Boltzmann equation in the hybrid HSE06 gives Sc7In3N2 in Cmmm an average frequency-normalised phonon broadening at 300 K at the HSE06 level of 0.7 %.
hybrid DFT (HSE06) gives V₂ZrO₆ in No. 8 a calculated smallest valence-to-conduction band separation at the same k-point of 1.97 eV.
DFT (r2SCAN) predicts that ZnCu₂SiSe₄ in No. 31 has a calculated density of 5.28 g/cm^3, an energy relative to competing phases of 2 meV atom⁻¹ and a cohesive energy Ec of 3.50 eV per atom. As measured, ZnCu2SiSe4 (Pmn21) has a density of 5.242 g/cm³ (wurtz-stannite, 300 K, X-ray).
r2SCAN+U gives 4H-MnBaO₃ in No. 194 a V/N of 12.7 Å³/atom. Experiment gives MnBaO3 (R-3m) a volume of 12.93 Å³/atom (diffraction).
DFT (r2SCAN) predicts that GaTa3N4 in Pm-3m has an intermediate-to-maximum principal plasma frequency ratio of 1, an α_sol (flat surface) of 13 %, a visible light transmittance of a film 10 nm thick of 35 %, a LSPR quality factor −ε′/ε″ (λ = 800 nm) of 2.69, an optical reflectance for 800 nm light of 90 % and a 800 nm reflectivity contrast between light polarizations of 0 points.
Boltzmann equation in r2SCAN+rVV10 gives InBiTe in No. 62 a Wigner coherence term as a fraction of the total lattice thermal conductivity at 300 K (r2SCAN, Boltzmann transport) of 1.76 %, an anisotropy factor κ_lat(max)/κ_lat(min) at T = 300 K from the BTE with the r2SCAN meta-GGA of 3.66, a smallest principal value of the lattice thermal conductivity tensor at 300 K from the Boltzmann transport equation with r²SCAN of 1.15 W/mK, a r2SCAN BTE mode-averaged phonon linewidth normalized by frequency at 300 K of 1.03 % and a mean phonon thermal conductivity κph at 300 K calculated using r2SCAN with van der Waals corrections of 2.4 W/mK.
DFT (r2SCAN) predicts that Sn₄Au₄Sr₃ in No. 71 has a bulk elastic modulus of 58 GPa.
DFT (r2SCAN) predicts that CoNbTa in No. 69 has a bulk elastic modulus of 223 GPa.